DFT results

Mn₂K₃Br₃Cl₄ (space group Immm, orthorhombic) by r²SCAN+U+rVV10 -> EFG V_zz (Mn) 1.51 ×10²¹ V/m², EFG asymmetry (Mn) 0.32, Mn quadrupolar coupling constant C_Q (absolute value) 12.0 MHz, highest Mn NQR frequency 3.54 MHz
Al₈Cu₆Mg (space group R-3, rhombohedral) by DFT-r2SCAN -> EFG V_zz (Mg) 2.56 ×10²¹ V/m², EFG asymmetry (Mg) 0.00, Mg quadrupolar coupling constant C_Q (absolute value) 12.3 MHz, highest Mg NQR frequency 3.69 MHz, EFG V_zz (Cu) -0.46 ×10²¹ V/m², EFG asymmetry (Cu) 0.66
GdOs2GeSi (space group I4mm) by DFT-r2SCAN -> EFG V_zz (Gd) -20.0 ×10²¹ V/m², EFG asymmetry (Gd) 0.00, Gd quadrupolar coupling constant C_Q (absolute value) 613 MHz, highest Gd NQR frequency 307 MHz, EFG V_zz (Ge) 3.34 ×10²¹ V/m², EFG asymmetry (Ge) 0.00
AlZn₃Ag₆ (space group P2₁/m, monoclinic) by DFT-r2SCAN -> EFG V_zz (Al) -0.31 ×10²¹ V/m², EFG asymmetry (Al) 0.15, Al quadrupolar coupling constant C_Q (absolute value) 1.08 MHz, highest Al NQR frequency 0.323 MHz
CuLaGe₂ (space group Cmcm, orthorhombic) by DFT-r2SCAN -> EFG V_zz (La) -3.03 ×10²¹ V/m², EFG asymmetry (La) 0.21, La quadrupolar coupling constant C_Q (absolute value) 15.1 MHz, highest La NQR frequency 3.22 MHz, EFG V_zz (Cu) 0.15 ×10²¹ V/m², EFG asymmetry (Cu) 0.98
Mg2Rh3Al9 (space group C2/c) by DFT-r2SCAN -> EFG V_zz (Mg) -0.28 ×10²¹ V/m², EFG asymmetry (Mg) 0.78, Mg quadrupolar coupling constant C_Q (absolute value) 1.37 MHz, highest Mg NQR frequency 0.376 MHz
Al₂InCsCl₈ (space group R-3, rhombohedral) by r²SCAN+rVV10 -> EFG V_zz (Cs) -4.54 ×10²¹ V/m², EFG asymmetry (Cs) 0.00, Cs quadrupolar coupling constant C_Q (absolute value) 0.377 MHz, highest Cs NQR frequency 0.081 MHz, EFG V_zz (In) 0.28 ×10²¹ V/m², EFG asymmetry (In) 0.00
Sn₃LaSe₆ (space group P2₁/m, monoclinic) by r²SCAN+rVV10 -> EFG V_zz (La) 3.42 ×10²¹ V/m², EFG asymmetry (La) 0.26, La quadrupolar coupling constant C_Q (absolute value) 17.0 MHz, highest La NQR frequency 3.62 MHz
Remeika phase Sn₁₃Rh₄Sr₃ by DFT-r2SCAN -> EFG V_zz (Sr) 4.44 ×10²¹ V/m², EFG asymmetry (Sr) 0.00, Sr quadrupolar coupling constant C_Q (absolute value) 32.7 MHz, highest Sr NQR frequency 5.46 MHz, EFG V_zz (Rh) 3.34 ×10²¹ V/m², EFG asymmetry (Rh) 0.00
LaNbO4 (space group Cmc21) by DFT-r2SCAN -> EFG V_zz (La) 20.2 ×10²¹ V/m², EFG asymmetry (La) 0.06, La quadrupolar coupling constant C_Q (absolute value) 100 MHz, highest La NQR frequency 21.5 MHz, EFG V_zz (Nb) -5.74 ×10²¹ V/m², EFG asymmetry (Nb) 0.51; vs experiment: LaNbO4 (C2/c): field gradient asymmetry = 0.44 (for La, by nuclear magnetic resonance, on a powder), quadrupole coupling = 36 MHz (for La, for ¹³⁹La, by nuclear magnetic resonance, on a powder)
MoYN₃ (space group P2₁/m, monoclinic) by DFT-r2SCAN -> EFG V_zz (Y) -6.21 ×10²¹ V/m², EFG asymmetry (Y) 0.42, EFG V_zz (Mo) -6.69 ×10²¹ V/m², EFG asymmetry (Mo) 0.24, Mo quadrupolar coupling constant C_Q (absolute value) 3.56 MHz, highest Mo NQR frequency 1.06 MHz
YLaS₂F₂ (space group P4mm, tetragonal) by DFT-r2SCAN -> EFG V_zz (La) 0.66 ×10²¹ V/m², EFG asymmetry (La) 0.00, La quadrupolar coupling constant C_Q (absolute value) 3.30 MHz, highest La NQR frequency 0.708 MHz, EFG V_zz (Y) 1.84 ×10²¹ V/m², EFG asymmetry (Y) 0.00
C₁₄H₁₈N₄O₂S₂Si (space group C2, monoclinic) by r²SCAN+rVV10 -> EFG V_zz (Si) 1.54 ×10²¹ V/m², EFG asymmetry (Si) 0.49, EFG V_zz (O) 13.0 ×10²¹ V/m², EFG asymmetry (O) 0.41, O quadrupolar coupling constant C_Q (absolute value) 8.06 MHz, highest O NQR frequency 2.34 MHz
Mn₉W₂Sc (space group C2, monoclinic) by DFT-r2SCAN -> EFG V_zz (Sc) 1.61 ×10²¹ V/m², EFG asymmetry (Sc) 0.22, Sc quadrupolar coupling constant C_Q (absolute value) 8.54 MHz, highest Sc NQR frequency 1.82 MHz, EFG V_zz (W) 7.98 ×10²¹ V/m², EFG asymmetry (W) 0.55
LiPd2O4 (space group Imma) by DFT-r2SCAN -> EFG V_zz (Li) 0.06 ×10²¹ V/m², EFG asymmetry (Li) 0.16, Li quadrupolar coupling constant C_Q (absolute value) 0.058 MHz, highest Li NQR frequency 0.029 MHz
AlRu₅Ti₄ (space group P4/mmm, tetragonal) by DFT-r2SCAN -> EFG V_zz (Al) -0.91 ×10²¹ V/m², EFG asymmetry (Al) 0.00, Al quadrupolar coupling constant C_Q (absolute value) 3.24 MHz, highest Al NQR frequency 0.972 MHz
LiGa(SeO3)2 (space group I-42d) by DFT-r2SCAN -> EFG V_zz (Li) 0.139 ×10²¹ V/m², EFG asymmetry (Li) 0.17, Li quadrupolar coupling constant C_Q (absolute value) 0.135 MHz, highest Li NQR frequency 0.068 MHz, EFG V_zz (Ga) -1.04 ×10²¹ V/m², EFG asymmetry (Ga) 0.59
C15 LaPt2 (space group Fd-3m) by DFT-r2SCAN -> EFG V_zz (La) 0.00 ×10²¹ V/m²
MgTlTeI (space group P3m1, trigonal) by r²SCAN+rVV10 -> EFG V_zz (Tl) -4.29 ×10²¹ V/m², EFG asymmetry (Tl) 0.00, EFG V_zz (Mg) 0.21 ×10²¹ V/m², EFG asymmetry (Mg) 0.00, Mg quadrupolar coupling constant C_Q (absolute value) 0.995 MHz, highest Mg NQR frequency 0.299 MHz
NdPrO₂Cl₂ (space group P4mm, tetragonal) by DFT-r2SCAN -> EFG V_zz (O) -0.194 ×10²¹ V/m², EFG asymmetry (O) 0.29, O quadrupolar coupling constant C_Q (absolute value) 0.120 MHz, highest O NQR frequency 0.035 MHz
RbCsAs₂S₄ (space group C2, monoclinic) by r²SCAN+rVV10 -> EFG V_zz (Cs) 7.82 ×10²¹ V/m², EFG asymmetry (Cs) 0.84, Cs quadrupolar coupling constant C_Q (absolute value) 0.648 MHz, highest Cs NQR frequency 0.129 MHz, EFG V_zz (Rb) 3.41 ×10²¹ V/m², EFG asymmetry (Rb) 0.79
FeLa₂Ge₃ (space group Fmmm, orthorhombic) by DFT-r2SCAN -> EFG V_zz (Fe) 7.44 ×10²¹ V/m², EFG asymmetry (Fe) 0.45
VNbSr₂O₆ (space group I4/m, tetragonal) by r²SCAN+U -> EFG V_zz (Sr) -2.53 ×10²¹ V/m², EFG asymmetry (Sr) 0.00, Sr quadrupolar coupling constant C_Q (absolute value) 18.7 MHz, highest Sr NQR frequency 3.11 MHz, EFG V_zz (Nb) -2.06 ×10²¹ V/m², EFG asymmetry (Nb) 0.00
Cs3Cm(PO4)2 (space group P-3m1) by DFT-r2SCAN -> EFG V_zz (P) -1.97 ×10²¹ V/m², EFG asymmetry (P) 0.00
Sn₂AgCaTe₄ (space group P2/m, monoclinic) by r²SCAN+rVV10 -> EFG V_zz (Ag) 0.91 ×10²¹ V/m², EFG asymmetry (Ag) 0.21, EFG V_zz (Ca) 0.26 ×10²¹ V/m², EFG asymmetry (Ca) 1, Ca quadrupolar coupling constant C_Q (absolute value) 0.259 MHz, highest Ca NQR frequency 0.050 MHz
FeSrF₅ (space group P2₁/c, monoclinic) by r²SCAN+U -> EFG V_zz (Sr) 3.53 ×10²¹ V/m², EFG asymmetry (Sr) 0.21, Sr quadrupolar coupling constant C_Q (absolute value) 26.1 MHz, highest Sr NQR frequency 4.33 MHz, EFG V_zz (Fe) 6.80 ×10²¹ V/m², EFG asymmetry (Fe) 0.11
PdPtAl (space group P63/mmc) by DFT-r2SCAN -> EFG V_zz (Pd) 4.57 ×10²¹ V/m², EFG asymmetry (Pd) 0.00, Pd quadrupolar coupling constant C_Q (absolute value) 72.9 MHz, highest Pd NQR frequency 21.9 MHz, EFG V_zz (Al) 2.66 ×10²¹ V/m², EFG asymmetry (Al) 0.00
YCaB₁₂ (space group P4/mmm, tetragonal) by DFT-r2SCAN -> EFG V_zz (Ca) 0.08 ×10²¹ V/m², EFG asymmetry (Ca) 0.00, Ca quadrupolar coupling constant C_Q (absolute value) 0.078 MHz, highest Ca NQR frequency 0.017 MHz, EFG V_zz (Y) -0.04 ×10²¹ V/m², EFG asymmetry (Y) 0.00
Sn₄Te₃S (space group R-3m, rhombohedral) by r²SCAN+rVV10 -> EFG V_zz (S) -3.98 ×10²¹ V/m², EFG asymmetry (S) 0.00, S quadrupolar coupling constant C_Q (absolute value) 6.67 MHz, highest S NQR frequency 3.34 MHz
Ag₉Pd₂La₃ (space group Immm, orthorhombic) by DFT-r2SCAN -> EFG V_zz (Pd) 5.89 ×10²¹ V/m², EFG asymmetry (Pd) 0.85, Pd quadrupolar coupling constant C_Q (absolute value) 94.0 MHz, highest Pd NQR frequency 25.5 MHz
NaMnBr5 (space group P-1) by r²SCAN+U+rVV10 -> EFG V_zz (Na) 0.23 ×10²¹ V/m², EFG asymmetry (Na) 0.65, Na quadrupolar coupling constant C_Q (absolute value) 0.570 MHz, highest Na NQR frequency 0.304 MHz
Pb₂O₃ (space group R-3c, rhombohedral) by DFT-r2SCAN -> EFG V_zz (O) 10.3 ×10²¹ V/m², EFG asymmetry (O) 0.31, O quadrupolar coupling constant C_Q (absolute value) 6.36 MHz, highest O NQR frequency 1.87 MHz